{"formula": "Heusler Co2FeSi", "xc": "AM05", "length of lattice vector a [Å]": 5.539, "expt.": "a = 5.645 Å (powder XRD)"}
{"formula": "KCu4AsS4", "sg": "P21", "xc": "vdW-DF-cx", "length of lattice vector a [Å]": 6.458, "lattice constant b [Å]": 6.305, "lattice parameter c [Å]": 9.500, "∠(a, c) [°]": 102.28}
{"formula": "AlB2-type B2Lu", "xc": "vdW-DF2", "length of lattice vector a [Å]": 3.261, "lattice parameter c [Å]": 3.790, "expt.": "a = 3.246, c = 3.704 Å (hexagonal)"}
{"formula": "O4SiZn2", "sg": "R-3", "xc": "PBE", "length of lattice vector a [Å]": 14.133, "lattice parameter c [Å]": 9.407, "expt.": "a = 13.94, c = 9.3 Å (willemite, 298 K)"}
{"formula": "C15 LaPt2", "sg": "Fd-3m", "xc": "HSE06", "length of lattice vector a [Å]": 7.804, "expt.": "a = 7.776 Å (C15)"}
{"formula": "Pb3Zr5", "sg": "P63/mcm", "xc": "PBE+D3", "length of lattice vector a [Å]": 8.559, "lattice parameter c [Å]": 5.794, "expt.": "a = 8.529, c = 5.864 Å (D8_8)"}
{"formula": "Yb", "sg": "Fm-3m", "xc": "PBEsol", "length of lattice vector a [Å]": 5.070, "expt.": "a = 5.46 Å (fcc, 298 K)"}
{"formula": "NaCl-type BaSe", "xc": "PBEsol", "length of lattice vector a [Å]": 6.548, "expt.": "a = 6.6 Å"}
{"formula": "Ba4O10Ru3", "sg": "Cmce", "xc": "rev-vdW-DF2", "length of lattice vector a [Å]": 5.757, "lattice constant b [Å]": 13.270, "lattice parameter c [Å]": 13.058, "expt.": "a = 5.774 Å (single crystal, 300 K, single-crystal X-ray diffraction, on the paper's own axes)"}
{"formula": "alpha-BeCl2", "xc": "PBE", "length of lattice vector a [Å]": 6.094, "lattice constant b [Å]": 11.159, "lattice parameter c [Å]": 5.253, "expt.": "a = 5.285, b = 9.807, c = 5.227 Å (diffraction, on the paper's own axes)"}
{"formula": "orthorhombic EuF3", "xc": "HSEsol", "length of lattice vector a [Å]": 6.579, "lattice constant b [Å]": 6.957, "lattice parameter c [Å]": 4.334, "expt.": "a = 6.623, b = 7.018, c = 4.396 Å (293 K, X-ray diffraction, on the paper's own axes)"}
{"formula": "cubic BP", "xc": "BLYP", "length of lattice vector a [Å]": 4.596, "expt.": "a = 4.538 Å (sphalerite, 298 K, low-temperature form)"}